Calculations on Ta2NbC3 in P3 with SevenNet-l3i5 (machine-learned potential) yield a K0 of 248 GPa. Calculations on Cu7Ni in Fm-3m with GGA-PBEsol yield a K0 of 173 GPa. Calculations on Ba2ScTaO6 in P4/mmm with GGA-PBE yield a K0 of 144 GPa. With EAM (force field), we obtain for W4Pt3 in I4mm (remark: doubtful: it relaxed to a cell whose proportions differ from the given one's by over 8%) a K0 of 161 GPa. Calculations on Hf3GeO8 in R-3 with PET-OMAD-S+D3(BJ) (machine-learned potential) (remark: doubtful) yield a K0 of 252 GPa. As measured, Cu (Fm-3m) has a bulk modulus of 131 GPa (approximate). With GGA-PBE, we obtain for Cu in Fm-3m a K0 of 141 GPa. Calculations on SrPbSn2O6 in Pmn21 with SevenNet-l3i5 (machine-learned potential) yield a K0 of 143 GPa. With PET-OMat-S (machine-learned potential), we obtain for RuCuAl in F-43m a K0 of 149 GPa. With SevenNet-0 (machine-learned potential), we obtain for MoFeB2 in I41md a K0 of 251 GPa. Calculations on WMoN2 in P-3m1 with SevenNet-0 (machine-learned potential) yield a K0 of 396 GPa. Calculations on ZrVN2 in P-6m2 with PET-OMAD-S (machine-learned potential) yield a K0 of 224 GPa. Calculations on Hf3TiGe4 in Cmmm with MACE-MPA-0 (machine-learned potential) yield a K0 of 100 GPa. Calculations on Ce2Ru3Pt3B4 in P6/mmm with PET-OMat-S (machine-learned potential) yield a K0 of 206 GPa. Calculations on Li2ScSbS4 in C2/m with MACE-MPA-0 (machine-learned potential) yield a K0 of 50 GPa. With SevenNet-0 (machine-learned potential), we obtain for ScCu2InO4 in C2/m a K0 of 128 GPa. Calculations on InGa4Sb3As2 in R3m with PET-OMAD-S (machine-learned potential) yield a K0 of 51 GPa. Calculations on Ti3SeS2 in P-6m2 with PET-OMat-S (machine-learned potential) yield a K0 of 126 GPa. With GGA-PBEsol, we obtain for Nb2Cu in P4/mmm (lattice parameters set to Ga2Cu values) a K0 of 223 GPa. Calculations on Ta7WCN5 in Amm2 with SevenNet-l3i5 (machine-learned potential) yield a K0 of 292 GPa. Calculations on LaOs3Pb2 in P6/mmm with PET-OMat-S (machine-learned potential) yield a K0 of 139 GPa. With PET-OMat-S (machine-learned potential), we obtain for SnSe2 in Pa-3 (remark: doubtful: the cell is unstable against strain in DFT) a K0 of 55 GPa. Calculations on HfZrTaN3 in P3m1 with SevenNet-l3i5 (machine-learned potential) yield a K0 of 268 GPa. Measurements on AlN (P63mc) find a bulk modulus of 210 GPa (wurtzite, 300 K, adiabatic, derived from single-crystal stiffnesses). Calculations on AlN with r2SCAN meta-GGA yield a K0 of 212 GPa. With EAM (force field), we obtain for CoPtNi2 in P4mm a K0 of 184 GPa. With PET-MAD-S 1.6 (machine-learned potential), we obtain for FeAs2 in Pnnm a K0 of 137 GPa. Calculations on ScInAl2N4 in P4/mmm with PET-OMat-S (machine-learned potential) yield a K0 of 204 GPa. Calculations on Bi3SbSe3Te3 in R3m with PET-MAD-S 1.6+D3(BJ) (machine-learned potential) yield a K0 of 33 GPa. In experiments on TiCo (Pm-3m), the bulk modulus is 154 GPa. Calculations on CsCl-type TiCo with GGA-PBE yield a K0 of 163 GPa. In experiments on GeO2 (P42/mnm), the bulk modulus is 250 GPa (rutile type). Calculations on rutile GeO2 with r2SCAN meta-GGA yield a K0 of 255 GPa. Measurements on TiC (Fm-3m) find a bulk modulus of 240 GPa. Calculations on rock-salt TiC in Fm-3m with GGA-PBE yield a K0 of 254 GPa. With GGA-PBE, we obtain for Sr2GaSbO6 in P4/mmm a K0 of 139 GPa. Calculations on Zn4TeSe3 in P-43m with Stillinger-Weber (force field) yield a K0 of 72 GPa.